Calculated properties

## GaOF (P2$_{1}$/c, #14)
r2SCAN shifted to the HSE06 gap results
refractive index n (λ → ∞): 1.64
ion-clamped dielectric constant: 2.69
refractive index at 589 nm: 1.66
birefringence Δn at long wavelengths: 0.041
optical birefringence at 589 nm: 0.042
V$_{d}$: 54

## Rb$_{2}$KHg$_{2}$Cl$_{7}$ (I4/mmm, #139)
r2SCAN+rVV10 shifted to the HSE06 gap results
refractive index n (λ → ∞): 1.83
ion-clamped dielectric constant: 3.34
refractive index at 589 nm: 1.90
birefringence Δn at long wavelengths: 0.002
optical birefringence at 589 nm: 0.009
direct-transition absorption onset at α = 1 × 10⁴ cm⁻¹: 3.01 eV

## CuCo$_{2}$Fe$_{3}$(PO$_{4}$)$_{6}$ (R3, #146)
r2SCAN+U shifted to the HSE06 gap results
refractive index n (λ → ∞): 2.16
ion-clamped dielectric constant: 4.64
refractive index at 589 nm: 2.68
birefringence Δn at long wavelengths: 0.060
optical birefringence at 589 nm: 0.261
direct-transition absorption onset at α = 1 × 10⁴ cm⁻¹: 1.80 eV

## Ba$_{3}$ZnW$_{2}$O$_{9}$ (C2, #5)
r2SCAN+U shifted to the HSE06 gap results
refractive index n (λ → ∞): 2.38
ion-clamped dielectric constant: 5.66
refractive index at 589 nm: 1.98
birefringence Δn at long wavelengths: 0.026
optical birefringence at 589 nm: 0.758
direct-transition absorption onset at α = 1 × 10⁴ cm⁻¹: 1.61 eV

## Ca$_{2}$GeI$_{6}$ (P$\bar{3}$1m, #162)
r2SCAN+rVV10 shifted to the HSE06 gap results
refractive index n (λ → ∞): 2.20
ion-clamped dielectric constant: 4.84
refractive index at 589 nm: 2.33
birefringence Δn at long wavelengths: 0.041
optical birefringence at 589 nm: 0.053
V$_{d}$: 12

## C$_{5}$H$_{8}$FNO$_{2}$ (P2$_{1}$2$_{1}$2$_{1}$, #19)
r2SCAN+rVV10 shifted to the HSE06 gap results
refractive index n (λ → ∞): 1.59
ion-clamped dielectric constant: 2.53
refractive index at 589 nm: 1.60
birefringence Δn at long wavelengths: 0.061
optical birefringence at 589 nm: 0.065
V$_{d}$: 71

## Hg5CrO6 (C2/c)
r2SCAN+U shifted to the HSE06 gap results
refractive index n (λ → ∞): 2.43
ion-clamped dielectric constant: 5.90
refractive index at 589 nm: 2.68
birefringence Δn at long wavelengths: 0.300
optical birefringence at 589 nm: 0.443
direct-transition absorption onset at α = 1 × 10⁴ cm⁻¹: 2.40 eV

## BaPrSn$_{2}$S$_{6}$ (Pmc2$_{1}$, #26)
r2SCAN shifted to the HSE06 gap results
refractive index n (λ → ∞): 2.69
ion-clamped dielectric constant: 7.25
refractive index at 589 nm: 2.96
birefringence Δn at long wavelengths: 0.042
optical birefringence at 589 nm: 0.021
direct-transition absorption onset at α = 1 × 10⁴ cm⁻¹: 1.70 eV

## DyTaO$_{4}$ (P2/c, #13)
r2SCAN shifted to the HSE06 gap results
refractive index n (λ → ∞): 2.04
ion-clamped dielectric constant: 4.16
refractive index at 589 nm: 2.07
birefringence Δn at long wavelengths: 0.112
optical birefringence at 589 nm: 0.122
V$_{d}$: 44
lab value: electronic permittivity 4.66 (M'-type fergusonite, P2/a, ceramic, 300 K, infrared reflectivity fit)

## PrOF (R-3m)
r2SCAN shifted to the HSE06 gap results
refractive index n (λ → ∞): 1.82
ion-clamped dielectric constant: 3.29
refractive index at 589 nm: 1.84
birefringence Δn at long wavelengths: 0.031
optical birefringence at 589 nm: 0.033
V$_{d}$: 51

## RbAlSiO4 (P63)
r2SCAN shifted to the HSE06 gap results
refractive index n (λ → ∞): 1.54
ion-clamped dielectric constant: 2.36
refractive index at 589 nm: 1.55
birefringence Δn at long wavelengths: 0.006
optical birefringence at 589 nm: 0.006
V$_{d}$: 79
lab value: refractive index 1.53 (hexagonal, nepheline type, at 589 nm, in the basal plane)

## NaOsF$_{6}$ (Fm$\bar{3}$m, #225)
r2SCAN shifted to the HSE06 gap results
refractive index n (λ → ∞): 1.46
ion-clamped dielectric constant: 2.14
refractive index at 589 nm: 1.48
V$_{d}$: 37
direct-transition absorption onset at α = 1 × 10⁴ cm⁻¹: 3.83 eV
calculated E$_{onset}$ − E$_{g}$: 0.17 eV